Li2SnTeO6 (space group R3) / revTPSS / mean electron effective mass: 0.44 m_e
orthorhombic VNbO₂Se₂ (space group Cmmm, no. 65) / PBEsol / net magnetic moment: 0.0 μB/atom
trigonal aluminum gallium antimonide (AlGa₂Sb₃) (space group P3m1, no. 156) / LDA / elastic constant C33: 112.6 GPa / elastic constant C44: 29.92 GPa / Poisson's ratio (Hill average): 0.250 / Vickers hardness (empirical estimate): 5.090 GPa / longitudinal speed of sound in a polycrystal: 4.388 km/s / transverse speed of sound in a polycrystal: 2.532 km/s
AlB2-type TaB2 (space group P6/mmm), on the lattice of MoB2 / PET-OMat-S (machine-learned potential) / bulk modulus: 308 GPa; vs expt.: TaB2 (AlB2-type hexagonal, P6/mmm): bulk modulus 336.3 GPa (powder, equation of state from high-pressure X-ray diffraction)
cubic Au-Sn compound Au₃Sn (space group Fm3̄m, no. 225) / WC (remark: doubtful) / mean Fermi velocity: 11.55 10⁵ m/s
orthorhombic titanium orthosilicate (TiSiO₄) (space group Cmmm, no. 65), +1% equibiaxial strain in (010) / PBE / volume: 10 Å³/atom
tetragonal GeWO₅ (space group I4mm, no. 107) / HSE06@PBE / calculated band gap: 3.7 eV
tetragonal ordered YSc₀.₅In₀.₅N₂ (space group P4mm, no. 99) / WC / mean electron effective mass: 0.21 m_e
monoclinic In₅GaNAs₅ (space group Cm, no. 8), uniaxial [001] strain of -0.75% / PBEsol / longest distance from N to its first shell of neighbours: 1.980 Å / mean transverse strain: 0.251 %
trigonal Fe-Co-Ni compound FeCoNi (space group P3m1, no. 156) / PBEsol / Drude plasma energy (along c): 5.176 eV / resistivity times mean free path, ρλ (mean over directions): 6.566 10⁻¹⁶ Ω m² / resistivity times mean free path, ρλ (in the basal plane): 5.829 10⁻¹⁶ Ω m² / resistivity times mean free path, ρλ (along c): 8.784 10⁻¹⁶ Ω m²
rhombohedral potassium yttrium sulfide (KYS₂) (space group R3̄m, no. 166) / RPBE / mean electron effective mass: 0.65 m_e
Cr3SnP (space group P-421m) / r2SCAN+rVV10 (remark: doubtful) / net magnetic moment: 0.1 μB/atom
Ni5AuZn6 (space group Pmmm) / AM05 / density of states within about 0.4 eV of the Fermi level: 0.347 states/eV per atom
Sr2ZrCrO6 (space group P4/mmm) / PBE (remark: doubtful: it includes the strain energy of another functional's geometry) / formation energy: -2.8 eV/atom
monoclinic niobium platinum telluride (NbPtTe₄) (space group P2/m, no. 10), pressurized to 1.5 GPa / LDA / density of states within about 0.2 eV of the Fermi level: 0.659 states/eV per atom
W3GeSi5 (space group Cm), +3.6% biaxial strain in the (001) plane / revTPSS / density of states within about 0.2 eV of the Fermi level: 0.177 states/eV per atom
tetragonal Fe-Co compound Fe₂Co (space group I4/mmm, no. 139) / r2SCAN (remark: not the ground state; doubtful: it includes the strain energy of another functional's geometry) / formation energy: 0.1 eV/atom
rhombohedral molybdenum cobalt platinum silicide (Mo₂CoPtSi₂) (space group R3̄m, no. 166) / PBE (remark: doubtful: it includes the strain energy of another functional's geometry) / formation energy: 0.2 eV/atom
monoclinic MoGeSi (space group P2₁/m, no. 11), uniaxial [100] strain of +1% / PBE / density of states within about 0.4 eV of the Fermi level: 0.139 states/eV per atom / energy relative to the unstrained cell: 1.220 meV/atom / uniaxial stress, positive in tension: 2.592 GPa
orthorhombic zirconium germanate (ZrGeO₄) (space group Pmmn, no. 59) / revTPSS / mean electron effective mass: 0.28 m_e
C49 TiSi2 (space group Cmcm), +1.5% uniaxial strain along [010], other dimensions held / PBEsol / density of states within about 0.2 eV of the Fermi level: 0.265 states/eV per atom / energy relative to the unstrained cell: 1.779 meV/atom / uniaxial stress, positive in tension: 3.003 GPa
trigonal WTaS₂Se₂ (space group P3m1, no. 156), in the unit cell of WReS₂Se₂ / PBE+D3(BJ) / density of states within about 0.2 eV of the Fermi level: 0.464 states/eV per atom
orthorhombic chromium trioxide (CrO₃) (space group Ama2, no. 40), -1.2% equibiaxial strain in (001) / r2SCAN+rVV10 / volume: 14 Å³/atom; vs expt.: unstrained CrO3 (Ama2): volume 14.71 Å³/atom (diffraction)
hexagonal manganese antimonide (MnSb) (space group P6₃/mmc, no. 194), initial structure: P63/mmc / SevenNet-l3i5 (machine-learned potential) / formation energy: 0.0 eV/atom; vs expt.: formation enthalpy -50 kJ/mol (298 K, thermochemical tables)